Computed values

compound  space group  case  theory  result  measured
monoclinic YCI  C2/m  2D sheet, 1 layer thick  PBE+D3(BJ)  work function 4.36 eV  -
rhombohedral Ga₅P₂As₂Sb  R3m  -  MACE-MPA-0 (machine-learned potential)  shear modulus (Hill average) 33.08 GPa; Young's modulus (Hill average) 84.60 GPa; elastic constant C11 110.4 GPa; elastic constant C12 40.28 GPa; elastic constant C13 36.43 GPa; elastic constant C33 126.8 GPa  -
hexagonal CdSe  -  (10-10) surface plane, 14.8 Å slab  rVV10  ionization energy 5.64 eV  CdSe (P63mc): ionisation energy = 6.62 eV (photoemission)
rock-salt CsCl  -  S-on-Cl substitution (S_Cl), 1 out of 16  WC  net spin moment of the cell 1 μB; largest spin moment on one atom 0.904 μB  -